When half-Heusler ThNiSn is calculated with HSE06, the calculated Eg is 0.56 eV.

When ZrTiB2 (zirconium titanium boride) in Pmn21 is calculated with r²SCAN, the calculated Eg is 0.00 eV.

We ran HSE06 on Na2BaGeTe4 in I-42m and found that its calculated Eg is 0.72 eV.

When Na5Zr2F13 (sodium zirconium fluoride) in C2/m is calculated with r2SCAN0, the calculated Eg is 9.96 eV.

When TiGeSi in Cmcm is calculated with r2SCAN+rVV10, the calculated Eg is 0.00 eV.

When B1 HoN is calculated with PBE (remark: 4f levels left out), the calculated Eg is 0.08 eV. As measured, HoN (Fm-3m) has a smallest direct gap of 1.48 eV (film, optical spectroscopy).

When YPdAuGe2 (yttrium palladium gold germanide) in I-4m2 is calculated with r²SCAN, the calculated Eg is 0.00 eV.

We ran HSE06 on NaVWO6 (sodium vanadium tungsten oxide) in P-1 and found that its calculated Eg is 4.37 eV.